First-principles data

When Ti19V4O48 (No. 12) is calculated with r²SCAN+U, the cell volume per atom is 10.5 A^3/atom.
When CuAl2O3(OH) (No. 14) is calculated with r²SCAN+D4, the cell volume per atom is 8.8 A^3/atom.
When V5Re4S (No. 63) is calculated with r²SCAN, the cell volume per atom is 13.6 A^3/atom.
When Gd4VO4Se3 (P2/m) is calculated with r²SCAN, the cell volume per atom is 18.2 A^3/atom.
When Lu2GeO5 (No. 15) is calculated with r²SCAN, the cell volume per atom is 13.5 A^3/atom.
We ran r²SCAN on IrAsS (No. 31) and found that its cell volume per atom is 16.9 A^3/atom.
When TlSi9 (R-3m) is calculated with r²SCAN+rVV10, the cell volume per atom is 21.2 A^3/atom.
When ScV2Al20 (No. 227) is calculated with r²SCAN, the cell volume per atom is 16.0 A^3/atom. As measured, ScV2Al20 (Fd-3m) has a volume of 16.56 Å³/atom (diffraction).
We ran r²SCAN on TiWSiO7 (P21) and found that its cell volume per atom is 16.6 A^3/atom.
When Cs2CuAlCl6 (P-1) is calculated with HSE, the cell volume per atom is 35.4 A^3/atom.
We ran r²SCAN on Sr8Mn2FeN8 (No. 12) and found that its cell volume per atom is 18.9 A^3/atom.
We ran r²SCAN on RbZrTi4NbSi10Sb2 (Imm2) and found that its cell volume per atom is 17.5 A^3/atom.
We ran r²SCAN on EuCdZn6Ni8(CN)32 (I-4) and found that its cell volume per atom is 18.6 A^3/atom.
When KCa4Ni4Ru8P12 (Cmmm) is calculated with r²SCAN, the cell volume per atom is 17.5 A^3/atom.
We ran r²SCAN on Ta8SeS (Cm) and found that its cell volume per atom is 18.2 A^3/atom.
When LiSc6HfTa2C6Cl6 (C2/m) is calculated with r²SCAN, the cell volume per atom is 15.4 A^3/atom.